At the r2SCAN level, ordered Ta<sub>1.5</sub>Nb<sub>1.5</sub>Si<sub>2</sub> (space group Amm2) shows a V/N of 15.8 A^3/atom.
According to PBE, CaMgMn (space group Pnma) has a V/N of 25.4 A^3/atom.
At the PBE+D3(BJ) level, ordered AlSe<sub>0.5</sub>S<sub>0.5</sub> (space group P-6m2) shows a V/N of 22.9 A^3/atom.
According to PET-MAD-S 1.6 (machine-learned potential), Na<sub>4</sub>BaS<sub>2</sub>I<sub>2</sub> (space group P4/mmm) has a V/N of 34.3 A^3/atom.
According to PET-OMat-S (machine-learned potential), A-site-ordered perovskite calcium copper titanate has a V/N of 10.4 A^3/atom. When CaCu3Ti4O12 (Im-3) is measured, the volume is 10.09 Å³/atom (diffraction).
According to rev-vdW-DF2, PbGeO<sub>2</sub> (space group Cm) (at 1 GPa) has a V/N of 16.9 A^3/atom.
At the MACE-MPA-0+D3(BJ) (machine-learned potential) level, LaScHf<sub>2</sub>O<sub>7</sub> (space group C2) shows a V/N of 15.5 A^3/atom.
According to PBE+D3(BJ), trigonal Se (space group P3121) (remark: doubtful: it relaxed to a cell whose proportions differ from the given one's by over 8%) has a V/N of 24.2 A^3/atom. Experimentally, it has a volume of 27.10 Å³/atom (diffraction).